formula, symmetry, system, method, remark, result, experiment
CeCu2Ge2, "I4/mmm, No. 139", -, DFT (r2SCAN), -, calculated band-gap energy 0.00 eV, "band gap 0 eV (a metal, no gap)"
Pb3Si3C4Ge2, "P3m1, No. 156", -, DFT (r2SCAN), -, mean density of states in a window of roughly ±0.4 eV centred on E_F 0.164 states/eV per atom, -
Ta5TiC6, "C2/m, No. 12", (001) in-plane biaxial strain of +2.4%, SevenNet-0 (machine-learned potential), -, ΔE vs. the undeformed cell 17.16 meV atom⁻¹; mean biaxial stress (tension positive) 10.24 GPa, -
CoMnP, P-62m, +1.5% uniaxial strain along [1-100], DFT-PBEsol, -, a-axis lattice constant 5.828 Å; unit-cell parameter c 3.372 Å; ρ 7.345 g cm⁻³; average nearest-neighbour interatomic distance 2.248 Å; shortest center-to-vertex distance in the Co coordination polyhedron 2.181 Å; longest Co–neighbour distance in the first coordination sphere 2.250 Å, -
GeSi2C2, R3m, at 1.5 GPa, rev-vdW-DF2, -, average volume per atom 12.7 A^3/atom, -
YGa3, Pm-3m, -, optB88-vdW, -, average volume per atom 19.6 A^3/atom, -
SiGe, "P-3m1, No. 164", (0001) in-plane biaxial strain of +1.2%, DFT-PBEsol, -, ΔE vs. the undeformed cell 3.780 meV atom⁻¹; mean biaxial stress (tension positive) 2.324 GPa, -
AgInSeS, "I2_12_12_1, No. 24", -, PET-OMat-S+D3(BJ) (machine-learned potential), -, enthalpy of formation -0.42 eV atom⁻¹, -
SbVBr8, "P2, No. 3", "(010) plane strained biaxially by -4.5%, remaining dimensions unchanged", PBE+D3(BJ), -, ΔE vs. the undeformed cell 14.94 meV atom⁻¹; mean biaxial stress (tension positive) -2.021 GPa, -
GaAl2P3, "P3m1, No. 156", (11-20) in-plane biaxial strain of -0.5%, GFN1-xTB (tight binding), -, average volume per atom 21.6 A^3/atom, -
rock-salt PbSe, Fm-3m, -, DFT-PBEsol, -, average volume per atom 28.3 A^3/atom, "volume 28.67 Å³/atom (298 K, diffraction)"
PtPdNi2, "R3m, No. 160", -, DFT-PBEsol, -, mean density of states in a window of roughly ±0.2 eV centred on E_F 1.541 states/eV per atom; avg. Fermi velocity v_F 2.755 10⁵ m/s; spin polarization around the Fermi energy -63.50 %; max. atomic spin moment m_s 0.776 Bohr magnetons, -
Sr2ZnTeO6, "C2/m, No. 12", (001) in-plane biaxial strain of -0.75%, DFT-PBEsol, -, ΔE vs. the undeformed cell 1.235 meV atom⁻¹; mean biaxial stress (tension positive) -1.889 GPa, -
mercuric telluride (HgTe), "F-43m, No. 216", -, DFT-PBEsol, without LO-TO splitting, highest-frequency Γ mode without LO–TO splitting 110 1/cm, "HgTe (zinc blende, F-43m): highest zone-centre phonon 116 cm⁻¹ (film, 1.5 K, resonant Raman scattering)"
Mn2ReCSn, "P4/mmm, No. 123", (001) in-plane biaxial strain of +0.5%, DFT-PBEsol, -, a-axis lattice constant 3.919 Å; unit-cell parameter c 4.072 Å; ρ 11.33 g cm⁻³; average nearest-neighbour interatomic distance 2.137 Å; shortest center-to-vertex distance in the Mn coordination polyhedron 1.960 Å; longest Mn–neighbour distance in the first coordination sphere 1.960 Å, -
WMo3C4, Pmm2, -, DFT (r2SCAN), -, mean density of states in a window of roughly ±0.2 eV centred on E_F 0.188 states/eV per atom, -
Sc3AlO6, Cm, -, MACE-MPA-0+D3(BJ) (machine-learned potential), -, average volume per atom 12.1 A^3/atom, -
PbSrNb2O6, I-42m, -, MACE-MPA-0 (machine-learned potential), -, lowest zone-centre optic mode frequency (negative when imaginary) -43.58 1/cm, -
Pt5SSe5Te4, "P3m1, No. 156", (0001) in-plane biaxial strain of -3%, PBE+D3(BJ), -, a-axis lattice constant 3.760 Å; unit-cell parameter c 25.52 Å; ρ 10.16 g cm⁻³; average nearest-neighbour interatomic distance 2.555 Å; shortest center-to-vertex distance in the Pt coordination polyhedron 2.475 Å; longest Pt–neighbour distance in the first coordination sphere 2.634 Å, -
TaNiSi2, "I4/mmm, No. 139", -, PET-OMat-S (machine-learned potential), -, shear modulus (VRH average) 39.32 GPa; aggregate Young's modulus Y (VRH) 109.2 GPa; elastic modulus C11 211.9 GPa; elastic modulus C12 197.1 GPa; elastic modulus C13 97.05 GPa; elastic modulus C33 269.6 GPa, -
In6GaTe6Se, R3m, +2% biaxial strain in the (0001) plane, PET-MAD-S 1.6 (machine-learned potential), -, ΔE vs. the undeformed cell 4.184 meV atom⁻¹; mean biaxial stress (tension positive) 1.106 GPa, -
Li4BaMgSi2, Pmm2, -1.2% biaxial strain in the (100) plane, DFT-PBEsol, -, calculated band-gap energy 0.00 eV, -
In3GaAl2N6, "Cm, No. 8", -, rev-vdW-DF2, -, hole effective mass m_h* harmonically averaged over directions 0.375 m₀, -
CaZrC4, P-1, -, DFT-PBEsol, -, a-axis lattice constant 3.514 Å; unit-cell edge length b 3.908 Å; unit-cell parameter c 6.429 Å; ρ 3.921 g cm⁻³; average nearest-neighbour interatomic distance 1.659 Å, -